First-principles data

DFT-r2SCAN run on Hf3Si3N8 (R3) finished: directionally averaged hole effective mass (harmonic mean) = 1.601 m0
DFT-PBE run on TiMoGe2Si2 (F222, No. 22), (110) facet, t_film = 4.2 Å finished: surface energy = 1.18 J/m^2
PBE+D3(BJ) run on ordered TlGaS0.5Se1.5 (P3m1, No. 156), phosphorus substituting for selenium (PSe) (site 2 of 3), doped with 8.33% phosphorus (remark: doubtful: the moment doesn't fit the electron count, so bands are partly filled on this k-mesh) finished: net magnetic moment of the simulation cell (spin only) = 0.555 Bohr magnetons, largest local magnetic moment (spin contribution) = 0.048 Bohr magnetons
DFT-PBEsol run on TiIn3 (Imm2, No. 44) finished: crystallographic density D_x = 7.736 g/cm3, nearest-neighbor distance averaged over all atoms = 2.968 Å, a-axis lattice constant = 3.182 Å, b-axis length = 10.02 Å, lattice parameter c = 5.283 Å, avg. distance from Ti to its 12 NNs = 3.084 Å
DFT-r2SCAN run on ordered Ba0.5Sr0.5TiO3 (Cm, No. 8), phosphorus substituting for oxygen (PO) (site 3 of 4), doped with 16.7% phosphorus (remark: doubtful) finished: net magnetic moment of the simulation cell (spin only) = 1 Bohr magnetons
DFT-r2SCAN run on ordered Mg0.5Zn0.5S0.5Se0.5 (R3m, No. 160), (11-20) facet, t_film = 4.0 Å finished: electron affinity (EA) = 3.09 eV
DFT-PBEsol run on MoRu (P-6m2, No. 187), (11-20) facet, t_film = 8.2 Å finished: vacuum work function = 4.26 eV
DFT-PBE run on ordered Ge2.5Si0.5N4 (Pm, No. 6), antimony substituting for germanium (SbGe) (site 1 of 5), 1-in-10 replacement finished: a-axis lattice constant = 8.201 Å, b-axis length = 3.122 Å, lattice parameter c = 8.076 Å, average distance from the impurity site to the 4 nearest atoms = 2.050 Å, per-atom volume change ΔV/V_0 = 3.612 %
DFT-PBE run on SiO2 (silica) (C2, No. 5), neutral silicon-site vacancy (VSi) (site 2 of 3), calculated in a cell of 24 atoms finished: net magnetic moment of the simulation cell (spin only) = 4.001 Bohr magnetons, largest local magnetic moment (spin contribution) = 0.691 Bohr magnetons
DFT-r2SCAN run on HfZr2N3 (P-3m1, No. 164), (10-10) facet, t_film = 11.2 Å (remark: doubtful: it includes the strain energy of another functional's geometry) finished: surface energy = 2.50 J/m^2
rigid-ion Morse (force field) run on B1 calcium oxide, (001) facet, t_film = 14.3 Å finished: surface energy = 0.81 J/m^2 [experimental value: CaO (Fm-3m): mean surface energy = 1.37 J/m² (296 K, surface enthalpy from heat of dissolution of powder, heat of solution calorimetry)]
DFT-HSE06 run on BiSbTe3, silicon substituting for bismuth (SiBi) in a sheet, doped with 12.5% silicon finished: electron affinity (EA) = 4.97 eV
optB88-vdW run on CdZnCl4 (C2/m), sheet, 2 layers finished: electron affinity (EA) = 4.27 eV
DFT-PBEsol run on ordered Sn0.5Ge0.25Si0.25 (Fmm2, No. 42) finished: density of electronic states g(E) within roughly 0.2 eV on either side of the Fermi level = 0.371 states/eV per atom, average electron speed at the Fermi level = 9.381 10⁵ m/s
DFT-PBE run on K2HgAs (P6_3/mmc, No. 194), (10-10) facet, t_film = 9.0 Å (remark: doubtful: it includes the strain energy of another functional's geometry) finished: surface energy = 0.01 J/m^2
rSCAN run on Ag (Fm-3m) (remark: doubtful) finished: density of electronic states g(E) within roughly 0.2 eV on either side of the Fermi level = 0.245 states/eV per atom
DFT-PBEsol run on YNbO4 (P21) finished: average volume per atom = 11.8 A^3/atom [experimental value: YNbO4 (C2/c): volume = 12.22 Å³/atom (diffraction)]
MACE-MPA-0+D3(BJ) (machine-learned potential) run on MgIn6HfO12 (C2, No. 5) finished: θ_D^el = 228.5 K
PBE+D3(BJ) run on ordered W0.5Mo0.5S0.5Se1.5 (Cm, No. 8), free-standing 2D crystal, 2-layer stack finished: calculated E_g (direct) = 1.335 eV
DFT-r2SCAN run on HfWCN (P3m1, No. 156), neutral carbon-site vacancy (VC), calculated in a cell of 36 atoms finished: density of electronic states g(E) within roughly 0.4 eV on either side of the Fermi level = 0.377 states/eV per atom
DFT (LDA) run on ordered NiGe0.625Si0.375 (Pm, No. 6), bismuth substituting for germanium (BiGe) (site 5 of 5), 1-in-10 replacement finished: density of electronic states g(E) within roughly 0.4 eV on either side of the Fermi level = 0.356 states/eV per atom
DFT-PBE run on Li3TlTe2Se (P4/mmm, No. 123) finished: formation energy per atom = -0.55 eV per atom
PET-MAD-S 1.6 (machine-learned potential) run on zinc-blende cadmium telluride finished: average volume per atom = 35.2 A^3/atom [experimental value: volume = 34.01 Å³/atom (diffraction)]
DFT-PBE run on B2 YCu, (110) facet, t_film = 9.8 Å finished: density of electronic states g(E) within roughly 0.2 eV on either side of the Fermi level = 0.854 states/eV per atom